DFT results

1. NbSTe [Cm]: rVV10 volume 24.4 Å³/atom
2. ordered Sc₀.₂Al₀.₈N [Immm], -2.4% biaxial strain in the (001) plane: PBEsol volume 8.6 Å³/atom
3. Na₂CuF₄ [P2₁/c], +1.2% biaxial strain in the (010) plane: PET-OMat-S (machine-learned potential) volume 13.0 Å³/atom [expt.: unstrained Na2CuF4 (P21/c): volume 12.26 Å³/atom (diffraction)]
4. NaCl-type tin selenide: WC volume 26.2 Å³/atom [expt.: volume 27.27 Å³/atom (diffraction)]
5. ZnWN₂ [P6₃mc]: PBEsol volume 10.5 Å³/atom
6. FeAu [Pm3̄m]: EAM (force field) (remark: not the ground state) volume 13.7 Å³/atom
7. Al₃NbMo₄ [P4/mmm], -1.5% biaxial strain in the (100) plane: r2SCAN volume 15.4 Å³/atom
8. SnRe2S5Te [P3m1]: r2SCAN+D3(BJ) volume 20.5 Å³/atom
9. BaMoSe3 [P63/mmc], at 3 GPa: r2SCAN volume 24.8 Å³/atom
10. V₅MnFe₄ [P4/mmm]: rVV10 volume 12.0 Å³/atom
11. MoInO4 [P-3m1]: r2SCAN volume 18.1 Å³/atom
12. MnAl6 [Cmcm], -0.75% uniaxial strain along [001]: TM volume 14.7 Å³/atom
13. TaNbPd6 [P-6m2], -2% biaxial strain in the (11-20) plane: PBEsol volume 14.6 Å³/atom
14. Zn₂Hg₂SSe₃ [P3m1], +1.6% biaxial strain in the (0001) plane: PBEsol volume 25.2 Å³/atom
15. D022 VPt₃: MACE-MPA-0 (machine-learned potential) volume 15.0 Å³/atom [expt.: volume 14.36 Å³/atom (diffraction)]
16. ScTa₃B₄ [Pmm2]: PBEsol volume 11.5 Å³/atom
17. Y₃C [R3̄m], at 1 GPa: OFR2 volume 24.6 Å³/atom
18. Al₂Ga₃N₃As₂ [C2]: r2SCAN volume 14.7 Å³/atom
19. Au₂TiF₆ [P3̄1m]: rMS-RPBEl volume 14.9 Å³/atom
20. Zr5Te4 [I4/m], -4.5% biaxial strain in the (001) plane: CHGNet 0.3.0 (machine-learned potential) volume 24.9 Å³/atom [expt.: unstrained Zr5Te4 (I4/m): volume 24.74 Å³/atom (293 K, diffraction)]
21. Nb9Fe2Co2Si [I4/mcm]: PBE volume 15.7 Å³/atom
22. TiCoSi [F4̄3m]: SevenNet-l3i5 (machine-learned potential) volume 14.2 Å³/atom
23. lanthanum lutetium oxide [P3m1]: PBEsol volume 14.3 Å³/atom
24. ZnN6 [C2], +2.4% biaxial strain in the (010) plane: HSE06 volume 15.3 Å³/atom